With a hybrid's calculation of manganese's light (HSE06 ΔSCF on r2SCAN+U's structure, scaled to measurement), we obtain for MgO₆Sn₂Sr (P4₂/nmc, tetragonal) (ion: Mn2+) a Mn²⁺ emission energy of 2.39 eV.
Calculations on Cu₇O₃₂PbW₈ (C2, monoclinic) with r2SCAN+U yield a density ρ of 8.10 g/cm3 and a formation energy with respect to competing phases of 56 meV/atom.
With r2SCAN+rVV10, we obtain for In₂LiNaTe₄ (R3̄m, rhombohedral) an enthalpy of formation of -0.68 eV per atom.
Calculations on the (210) surface of Ag2Ga2Te3Se (C2) with r2SCAN+rVV10 yield a specific surface energy of 0.45 J m-2.
With r2SCAN+rVV10, we obtain for La₄Te₃Zn (Pm3̄m, cubic) a modulus of rigidity of 29 GPa and a Young's modulus E of 74 GPa.
With r²SCAN, we obtain for Ba7CaO8 (Fm-3m) a density ρ of 5.75 g/cm3, a formation energy with respect to competing phases of 56 meV/atom and an E_coh of 5.20 eV per atom.
Calculations on O₁₂VW₆ (R3̄, rhombohedral) with r²SCAN yield a mean atomic volume of 11.8 Å^3/atom.
With r²SCAN, we obtain for GaRu₃Sc₂ (Cmmm, orthorhombic) a K0 of 170 GPa.
With r2SCAN+rVV10, we obtain for CaGeSr (Pnma, orthorhombic) a mean atomic volume of 30.1 Å^3/atom. As measured, it has a volume of 30.77 Å³/atom (diffraction).
With r²SCAN, we obtain for HfTi2N3 (C2/c) a net spin moment of 0.00 μB per atom.
Calculations on KSr15MgAl7Nb8O46(O2) (Cm) with r²SCAN yield a density ρ of 5.32 g/cm3, a formation energy with respect to competing phases of 38 meV/atom and an E_coh of 6.21 eV per atom.
Calculations on N₃RbZr₂ (I4/mmm, tetragonal) with r2SCANh yield a mean atomic volume of 16.0 Å^3/atom.